Computed values

compound, symmetry, theory, volume [Å³ per atom], lab value
half-Heusler MgPtSb, -, PBEsol, 20.6, -
Mg5CdAs, P4/mmm, r²SCAN+rVV10, 21.7, -
Ge1 Hf2 Ir2 Te1, "P-4m2, No. 115", PBE, 20.4, -
Ca1 Li4 Sb2, "P63/mmc, No. 194", r²SCAN, 22.1, -
KSnBO3, P-3m1, r²SCAN, 15.6, -
In5 La3 Pd1, "P-62m, No. 189", r²SCAN, 27.0, -
Li1 Mo1 O3, "R3c, No. 161", PBEsol, 10.2, -
HBO2 (metaboric acid), "R3, No. 146", r²SCAN, 7.4, HBO2 (P21/c): volume = 8.88 Å³/atom (diffraction)
Be2 H2 Hf1, "P6/mmm, No. 191", rev-vdW-DF2, 8.0, -
C1 Cs1 F1 O3 Sn1, "Cm, No. 8", r²SCAN, 19.5, -
Ge3 I5 Te1 Tl1, "Pm, No. 6", optB86b-vdW, 35.8, -
ilmenite-type ZnMnO3, -, r²SCAN+U, 9.8, -
K2WSe4, Pnma, HSE06, 33.1, -
Li1 Nb1 P4 Si2, "P63/mmc, No. 194", r²SCAN+rVV10, 17.7, -
Cs1 H1 Se1, "P4/nmm, No. 129", r²SCAN, 29.6, -
LaPd7B2, P-6m2, r²SCAN, 18.3, -
KScW2O8 (potassium scandium tungstate), "P-3m1, No. 164", r²SCAN, 17.4, -
Mo1 N2 Sc1, "P63/mmc, No. 194", r²SCAN+rVV10, 10.4, -
Zn2TiO4 (zinc orthotitanate), "P4122, No. 91", r²SCAN, 10.8, volume = 10.81 Å³/atom (diffraction)
SbSeI (antimony selenoiodide), "Pnma, No. 62", optB86b-vdW, 31.7, volume = 31.15 Å³/atom (diffraction)
Hg1 Pd2 Pt2 S5, "C2/c, No. 15", r²SCAN+rVV10, 19.3, -
KLi2As, Pmmn, PBE, 23.8, -
Be2 H1 Ni4, "P4/mmm, No. 123", PBEsol, 8.2, -
Ge1 Sb2 Se4, "R-3m, No. 166", r²SCAN+rVV10, 25.6, -
Li2GeO3 (lithium metagermanate), "Cmc21, No. 36", r²SCAN+rVV10, 10.4, volume = 10.66 Å³/atom (diffraction)
Li1 Lu1 O2, "I41/amd, No. 141", r²SCAN, 11.9, -
Sc3GaN, Pm-3m, r²SCAN, 16.7, -
KTe3, C2/m, r²SCAN+rVV10, 40.7, -
Hg3(BO3)2 (mercury(II) orthoborate), "R-3c, No. 167", r²SCAN, 14.0, "volume = 13.55 Å³/atom (293 K, diffraction)"
O1 Se1 Si1, "Cmc21, No. 36", r²SCAN+rVV10, 20.2, -
Au1 Cs1 S1, "Cmcm, No. 63", r²SCAN+rVV10, 32.2, -
Cd1 Tb2 Tl3, "P3m1, No. 156", r²SCAN, 26.1, -